First-principles data

Li3SbO4 (I4/mmm), (100) surface, 8.3 Å film | PBEsol | γ_surf: 0.62 J/m^2
chalcopyrite AgGaS2 (I-42d), (110) surface, 18.0 Å film | PBEsol | electron affinity (EA): 4.51 eV
Pb3S2Se (I4/mmm), (110) surface, 12.2 Å film | PBE (remark: doubtful) | γ_surf: 0.09 J/m^2
gallium monophosphide (GaP), (110) surface, 9.6 Å film | PBEsol+D3(BJ) | ionization potential: 5.32 eV [experimental value: ionisation energy = 6.01 eV ((110) face)]
InGaAl2N4 (Pm), Hg substituting for Ga, 1 in 4 | PBEsol | calculated max. energy gap near E_F: 1.610 eV | calculated electronic gap between occupied and empty levels: 0.000 eV
Pb3SeTe2 (P-3m1), (10-10) surface, 11.8 Å film | PET-OMat-S (machine-learned potential) | γ_surf: 0.32 J/m^2
thorium tungsten boride (ThWB4) (Cmmm), Fe incorporated on the W sublattice, 1 in 4 | MACE-MPA-0 (machine-learned potential) | ΔE_sub: 0.13 eV
3R-tungsten(IV) sulfide, freestanding sheet, 2 layers | r2SCAN+rVV10 (remark: doubtful) | ionization potential: 5.41 eV [experimental value: WS2 (R3m): ionisation energy = 5.74 eV (film, 1 layer)]
aluminum oxide chloride (AlOCl) (Pmmn), P incorporated on the O sublattice, 1 in 8 | PBE0@PBE | calculated max. energy gap near E_F: 3.287 eV | calculated electronic gap between occupied and empty levels: 1.861 eV | total spin moment m_s of the cell: 1 μB | maximum atom-resolved spin moment: 0.251 μB
Os2P2NCl (Pc), (010) surface, 16.8 Å film | PBE | workfunction: 5.06 eV
SnSiO4 (I-4), (100) surface, 5.3 Å film | r2SCAN+D3(BJ) | ionization potential: 8.09 eV
YScN2 (P4/nmm), (100) surface, 10.1 Å film | HSE06 | calculated VBM–CBM gap: 1.51 eV